Computed values

| formula | space group | system | functional | remark | result | measured |
|---|---|---|---|---|---|---|
| Na3(SeO4)F | P-43m | - | r²SCAN | - | max. k_t² 14.7 %; d33,max 24.7 pC/N; e33,max 0.85 C/m²; maximum piezoelectric voltage constant g33 271.2 mV m/N; piezoelectric d coefficient for hydrostatic loading 0.0 pC/N; highest piezoelectric charge constant in shear 42.8 pC/N | - |
| ScNaS2 | I41/amd, #141 | temperature: 300, bands: hse06, carriers: holes, doping: 19 | AMSET (r2SCAN's bands fitted to HSE06's, with spin-orbit coupling) | - | ratio of POP to total scattering rate for holes in the pristine crystal at T = 300 K 95 %; polar optical phonon scattering rate of holes in the pure crystal at 300 K 102.6 per ps; thermoelectric power from AMSET for 10¹⁹ holes/cm³ at 300 K 268 μV/K | - |
| TiBaLi2Te4 | I-42m, #121 | - | r²SCAN | - | ΔHf -1.22 eV atom⁻¹ | - |
| Ga8Ru3Pa3 | Immm, #71 | - | r²SCAN | - | Fermi speed 2.71 10⁵ m/s | - |
| lead magnoniobate | C2/m, #12 | - | HSE | - | calculated smallest direct gap 3.47 eV | Pb3MgNb2O9 (alloy, Pm-3m): band gap = 3.41 eV (spectroscopic ellipsometry) |
| NbKN2 | I-42d, #122 | - | HSE | - | total magnetic moment per atom 0.00 μB per atom | - |
| NO2BF4 | P1, #1 | - | BSE on r2SCAN | - | linear dichroism at the N 1s absorption edge 23.083 Mb; BSE core-exciton binding energy of the first N K-edge peak 9.4 eV | - |
| Be5Nb | P6/mmm, #191 | - | linear response in PBEsol | - | electron-phonon coupling parameter λel-ph 0.49 | - |
| ordered K0.5Li1.5Se | C2/m, #12 | - | r2SCAN, of the electrons alone | - | birefringence magnitude 0.033; RI 1.943 | - |
| yttrium triamide | R3c, #161 | - | r2SCAN+D3 | - | total magnetic moment per atom 0.00 μB per atom | - |
| Ni4Bi13I6 | Immm | - | r2SCAN+rVV10 | - | ΔHf -0.18 eV atom⁻¹ | - |
| HgPb4Te5 | P3m1, #156 | - | r2SCAN+rVV10 | - | ΔHf -0.40 eV atom⁻¹ | - |
| PdMgSr | Pnma, #62 | - | r²SCAN | - | V/N 25.0 A^3/atom | - |
| Sn5Sr19Te24 | Pm, #6 | gap: HSE06, wavelength: 589, thickness: 500 | r2SCAN+rVV10 with independent particles and HSE06's gap, at long wavelengths | - | long-wavelength refractive index (IPA) 2.79; long-wavelength birefringence in the independent-particle approximation 0.208 | - |
| AgCa2Si3 | Fmmm, #69 | - | r2SCAN with the coupling to phonons | - | r2SCAN Sommerfeld coefficient 2.05 mJ/(mol K²) | - |
| PbLi2GeO4 | I-42m, #121 | - | G0W0@r2SCAN (with r2SCAN's spin-orbit coupling added) | - | minimum vertical band gap from one-shot GW with spin-orbit coupling 4.14 eV; calculated Eg,dir − Eg (G0W0+SOC) 0.10 eV | - |
| SnLiSb | F-43m, #216 | - | DFT-LDA | - | total magnetic moment per atom 0.00 μB per atom | - |
| Ag2Pd2Li | R-3m, #166 | compare: mixture | PBEsol against the same mixture | - | E(compound) − E(competing-phase mixture) in PBEsol 38 meV atom⁻¹ | - |
| Ti2ZrO6 | I-42d, #122 | - | r²SCAN | - | ρ_calc 4.65 g/cm3; energy above the convex hull of competing phases 49 meV atom⁻¹; cohesion energy 6.98 eV atom⁻¹ | Ti2ZrO6 (srilankite, Pbcn): density = 4.77 g/cm³ |
| HfKCsCl6 | P63mc, #186 | - | r²SCAN | - | ρ_calc 3.48 g/cm3; energy above the convex hull of competing phases 14 meV atom⁻¹; cohesion energy 4.03 eV atom⁻¹ | - |
| Mn2BiLaO6 | R3, #146 | - | a calculation of effective masses (r2SCAN on PBE0's structure, without spin-orbit coupling) | - | mh* along the lightest direction 0.69 m0; mh* along the heaviest direction 1.09 m0; hole DOS mass 3.00 m0; VB1–VB2 splitting at the VBM 0.06 eV; smallest energy separation to the next band among states near the valence band maximum 0.00 eV | - |
| AlLaBr | P-3m1, #164 | - | isotropic Eliashberg theory in PBEsol | - | isotropic Eliashberg Tc 0.0 K | - |
| In2Li | I4/mmm, #139 | - | r²SCAN | - | ρ_calc 5.91 g/cm3; cohesion energy 2.36 eV atom⁻¹; electronic density of states at the Fermi level N(EF) 0.251 per eV per atom | - |
| KLiGaH5 | R3 | - | GGA-PBE | - | ρ_calc 1.57 g/cm3; energy above the convex hull of competing phases 107 meV atom⁻¹; cohesion energy 2.19 eV atom⁻¹ | - |
| AlB2-type vanadium diboride | - | - | GGA-PBEsol | - | ρph(300 K) along the most conductive axis 6.22 μΩ-cm; electrical resistivity anisotropy ratio (max/min) 1.34; electrical resistivity of a square nanowire 8 nm wide at 300 K 13.8 μΩ-cm | - |
| TiB2O5 | Amm2, #38 | - | r2SCAN+rVV10 | without LO-TO splitting | top zone-centre optical mode 1420 cm^-1 | - |
| SmTaO4 | P21/c | - | r²SCAN | - | electronic contribution to the dielectric constant 4.64; frequency of the lowest-lying optic mode at the zone centre 55 cm^-1; maximum zone-center phonon frequency with LO-TO splitting 864 cm^-1; mean polar phonon frequency 149 cm^-1 | - |
| PbBaCl4 | P21/m, #11 | - | r2SCAN+rVV10 | - | static relative permittivity 23.9 | - |
| AuPdTa | Pnma, #62 | - | a learned potential, Reuss's bound at 300 K, on a structure that the potential relaxed and DFT didn't | - | MLIP-predicted bulk modulus (Reuss average) at 300 K 214.2 GPa | - |
| Ag3PdSr2 | Cm, #8 | - | GGA-PBEsol | - | intrinsic resistivity at 300 K 11.9 μΩ-cm | - |
| Rb2U3O20I4 | P-1, #2 | - | r²SCAN | without LO-TO splitting | top zone-centre optical mode 883 cm^-1 | - |
| LiSrSb | Pnma | start: r²SCAN | GW (G0W0@r2SCAN) | - | calculated Eg 1.62 eV | - |